Calculated properties

orthorhombic Al2Ba3Si2 (space group No. 71) by DFT-r2SCAN => magnetic moment 0.00 μB/atom
CsPt2Sn2 (space group I4/mmm) by DFT-PBE => magnetic moment 0.00 μB/atom
C40 niobium disilicide by DFT-r2SCAN => magnetic moment 0.00 μB/atom
cubic NbTi (space group No. 221) by DFT-r2SCAN => magnetic moment 0.00 μB/atom
rhombohedral Ru5V2HfGe2 (space group No. 166) by DFT-r2SCAN => magnetic moment 0.00 μB/atom
cubic Ni6MgSb (space group No. 225) by DFT-r2SCAN => magnetic moment 0.15 μB/atom
tetragonal Mo4BaAs3 (space group No. 123) by DFT-r2SCAN => magnetic moment 0.00 μB/atom
tetragonal Na2CsBN2 (space group No. 139) by DFT-r2SCAN => magnetic moment 0.00 μB/atom
YCu2TlP2 (space group P-3m1) by BEEF-vdW => magnetic moment 0.00 μB/atom
orthorhombic Ga2CuRh (space group No. 67) by DFT-r2SCAN => magnetic moment 0.00 μB/atom
tetragonal RuSmSi (space group No. 129) by DFT-r2SCAN (remark: 4f moments left out) => magnetic moment 0.00 μB/atom [lab value: saturation moment per atom = 0.05 μB (magnetization)]
rock-salt lanthanum mononitride (space group No. 225) by DFT-r2SCAN => magnetic moment 0.00 μB/atom